According to r²SCAN+rVV10, BaLu₂Hf₄S₁₂ [P3̄, #147] has a bulk modulus of 40 GPa.
According to r²SCAN+U, W₄PoO₁₅ [P1̄, #2] has a bulk modulus of 60 GPa.
According to r²SCAN+U, palmierite-type Sr₃V₂O₈ has a bulk modulus of 91 GPa.
According to PBEsol, Ni2TaSi [P63/mmc] has a bulk modulus of 238 GPa.
At the r2SCAN level, Ru4B3 [P63mc] shows a bulk modulus of 317 GPa.
At the r2SCAN level, BaLa₂Si₂₈N₄₀ [P1, #1] shows a bulk modulus of 165 GPa.
At the r²SCAN+rVV10 level, Re2Se3S [P-1] shows a bulk modulus of 55 GPa.
According to r²SCAN+U, CaNi₄O₈ [R3̄m, #166] has a bulk modulus of 107 GPa.
According to r2SCAN, TaMoO₄ [I4₁md, #109] has a bulk modulus of 232 GPa.
At the r²SCAN+rVV10 level, LaAcN₂ [Pna2₁, #33] shows a bulk modulus of 86 GPa.
According to r2SCAN, KHf₄Zr₂N₇ [R3̄m, #166] has a bulk modulus of 195 GPa.
According to r2SCAN, Be₂SiS₂Br₄ [Fdd2, #43] has a bulk modulus of 16 GPa.
At the r2SCAN level, Be₃Al₄O₉ [P1̄, #2] shows a bulk modulus of 206 GPa.
At the PBEsol level, ErPt [P6₃/mmc, #194] shows a bulk modulus of 116 GPa.
According to r²SCAN+rVV10, NaLuTe2 [R-3m] has a bulk modulus of 36 GPa.
At the r²SCAN+rVV10 level, TaAlSi₃₈C₄₀ [Pmm2, #25] shows a bulk modulus of 226 GPa.
According to r2SCAN, MgNiGa₂(BO₃)₄ [P1̄, #2] has a bulk modulus of 180 GPa.
At the r²SCAN+rVV10 level, Bi2CoIrSe2 [P21] shows a bulk modulus of 118 GPa.
According to r²SCAN+rVV10, Ba₄Zn₅As₄O₃ [C222₁, #20] has a bulk modulus of 59 GPa.
According to r²SCAN+rVV10, CaPdAs [Pnma, #62] has a bulk modulus of 90 GPa.
At the r2SCAN level, Ga₁₂O₁₇ [C2/m, #12] shows a bulk modulus of 161 GPa.
At the r2SCAN level, Li₂C₂ [Cmce, #64] shows a bulk modulus of 42 GPa. In the lab, Li2C2 (Immm) shows a bulk modulus of 39 GPa (powder, synchrotron XRD in a diamond anvil cell).
According to r²SCAN+U, MgV2O4 [I41/a] has a bulk modulus of 177 GPa.
According to r²SCAN+rVV10, In₄ZrS₈ [R3m, #160] has a bulk modulus of 58 GPa.
At the r²SCAN+rVV10 level, Rb₂UO₂Cl₄·2H₂O [P1̄, #2] shows a bulk modulus of 18 GPa.
According to r2SCAN, Ba8Sc3HfTa4O24 [Pm-3m] has a bulk modulus of 168 GPa.
According to r2SCAN, LaZrAs2 [R-3m] has a bulk modulus of 95 GPa.
At the r2SCAN level, ScCuSb [R3m, #160] shows a bulk modulus of 89 GPa.
At the r2SCAN level, Ca₃HgO₂(O₂)₂ [C2, #5] shows a bulk modulus of 88 GPa.
According to r²SCAN+U, CrTa₁₆Mo₇O₄₈ [Cm, #8] has a bulk modulus of 177 GPa.
According to r2SCAN, TlScHfSe4 [Pnma] has a bulk modulus of 50 GPa.
At the r2SCAN level, Co₃Pd [P6₃/mmc, #194] shows a bulk modulus of 204 GPa.